First-principles data

Ga3AsP2 [Imm2, orthorhombic] by PBE → calculated band gap 1.0 eV
AgCuAl2 [P4mm, tetragonal] by LDA (remark: doubtful) → mean magnitude of the group velocity on the Fermi surface 8.893 10⁵ m/s
CuV2S4 [Fd-3m] by HSE03 → maximum atom-resolved spin moment 1.585 Bohr magnetons
ordered ScAl0.5Ga0.5O3 [Cm, monoclinic], P = 8 GPa by PBEsol → unit-cell edge length a 11.45 angstrom, unit-cell parameter b 3.006 angstrom, cell length c 6.303 angstrom, mass per unit volume 4.514 g/cm³, mean distance to the closest neighbouring atom 1.899 angstrom, minimum first-shell distance around Sc 1.918 angstrom
TiAl (titanium monoaluminide) [Cmmm, orthorhombic] by PBEsol (remark: doubtful: it relaxed to a cell whose proportions differ from the given one's by over 8%) → volume 16 Å3/atom
InBSb2 [R3m, rhombohedral], P = 3 GPa by r2SCAN → density of states within about 0.2 eV of the Fermi energy 0.165 states/eV per atom, mean magnitude of the group velocity on the Fermi surface 4.408 10⁵ m/s
rock-salt calcia [Fm-3m, cubic], (001) biaxial strain, ε = +2% by GW (G0W0@PBEsol) → calculated band gap 5.9 eV; vs expt.: unstrained CaO (Fm-3m): band gap = 7.0 eV
Mn2PCl [R-3m, rhombohedral] by SevenNet-0 (machine-learned potential) (remark: not the ground state) → formation enthalpy -0.4 eV per atom
HfZr2SnO8 [I-42m, tetragonal] by PBEsol → m_h* (harmonic average over directions) 1.492 m₀
AgGaO2 (silver gallate) [P4/mmm, tetragonal] by LDA → lowest optical phonon frequency at Γ (imaginary shown as negative) -246.7 1/cm
ordered W0.25Mo0.75S2 [Pmm2, orthorhombic], (010) biaxial strain, ε = +2% by optB86b-vdW → calculated E_g^dir 1.189 eV
Ti7NiSi8 [Cm], +1.6% biaxial strain in the (100) plane by PBEsol → density of states within about 0.4 eV of the Fermi energy 0.523 states/eV per atom, strain energy per atom 5.736 meV per atom, average in-plane stress (tensile positive) 4.125 GPa
ordered PbS0.2Te0.8 [I4/mmm, tetragonal], +1.5% uniaxial strain parallel to [100] by PBE → volume 34 Å3/atom
TaW2Mo [P2/m, monoclinic], +2% uniaxial deformation along [010], cell otherwise fixed by PBEsol → mean distance to the closest neighbouring atom 2.734 angstrom, minimum first-shell distance around Mo 2.736 angstrom, longest Mo–X distance (X = first-shell neighbor) 2.777 angstrom
Ba3Ti2SnO9 [P4/mmm], +0.8% biaxial strain in the (100) plane by PBE → cell length c 12.29 angstrom, mass per unit volume 6.234 g/cm³, mean distance to the closest neighbouring atom 2.185 angstrom, minimum first-shell distance around Ba 2.848 angstrom, longest Ba–X distance (X = first-shell neighbor) 2.970 angstrom, strain along the (100) plane normal -0.541 %
ordered Ge1.5Si1.5N4 [R3, rhombohedral] by PBE (remark: doubtful) → formation enthalpy -0.5 eV per atom
Ti2Si3C5 [P3m1] by PBE (remark: doubtful) → m_e* 0.93 m₀
C15 CaPd2 [Fd-3m, cubic], P = 1.5 GPa by SevenNet-l3i5 (machine-learned potential) (remark: without LO-TO splitting) → highest optical phonon frequency at Γ 243 1/cm
Ag [C2/m], +1.2% biaxial strain in the (001) plane by rVV10 → volume 18 Å3/atom; vs expt.: unstrained Ag (Fm-3m): volume = 17.05 Å³/atom (293 K, diffraction)
WSSe, 2D sheet by WC (remark: doubtful) → ionization energy 5.8 eV
MgGe2O5 [P-1, triclinic] by r2SCAN → formation enthalpy -2.2 eV per atom
SnHfSi2O8 [Imm2, orthorhombic] by MACE-MPA-0 (machine-learned potential) → volume 10 Å3/atom
CdI2-type magnesium diiodide, (0001) biaxial strain, ε = -1.2% by HSE06@PBE → calculated E_g^dir 4.817 eV
VTe2 (vanadium(IV) telluride), 2D sheet by PBE → WF 4.5 eV